LuAl2Si2 in P-3m1, No. 164
functional: DFT (r2SCAN)
formation enthalpy: -0.35 eV atom⁻¹

LaCoGe3 in I4mm, No. 107
functional: DFT (r2SCAN)
formation enthalpy: -0.57 eV atom⁻¹

MnTlAs in P4/nmm
functional: r2SCAN+rVV10
formation enthalpy: -0.29 eV atom⁻¹

Zr8MoTc in P4/m, No. 83
functional: DFT (r2SCAN)
formation enthalpy: -0.10 eV atom⁻¹

Rb3Pb3BiO6 in R3, No. 146
functional: DFT (r2SCAN)
formation enthalpy: -1.32 eV atom⁻¹

ZrGeTe4 in Cmc21
functional: HSE06+D3
formation enthalpy: -0.63 eV atom⁻¹

Ca2CdWO6 in R3, No. 146
functional: DFT (r2SCAN)
formation enthalpy: -2.62 eV atom⁻¹

L12 FeNi3 in Pm-3m
functional: DFT (r2SCAN)
formation enthalpy: -0.13 eV atom⁻¹

Li4IrPt3 in P-6m2
functional: DFT (r2SCAN)
formation enthalpy: -0.54 eV atom⁻¹

MoSe2 in R3m, No. 160
functional: HSE06+D3
formation enthalpy: -0.76 eV atom⁻¹
experiment: MoSe2 (P63/mmc): formation enthalpy = -234.2 kJ/mol (powder, 298.15 K, fluorine-combustion calorimetry)

Cs6OTe2 in Fm-3m, No. 225
functional: r2SCAN+rVV10
formation enthalpy: -1.30 eV atom⁻¹

KZnAs in P63/mmc
functional: r2SCAN+rVV10
formation enthalpy: -0.59 eV atom⁻¹

NaReN3 in P1, No. 1
functional: DFT-PBEsol
formation enthalpy: -0.03 eV atom⁻¹

Cu2CdGeF8 in Cmmm
functional: r2SCAN+D4
formation enthalpy: -2.03 eV atom⁻¹

NdRu2BeC in Cmcm, No. 63
functional: DFT (r2SCAN)
formation enthalpy: -0.33 eV atom⁻¹

LaNiH4 in Cmcm
functional: DFT (r2SCAN)
formation enthalpy: -0.55 eV atom⁻¹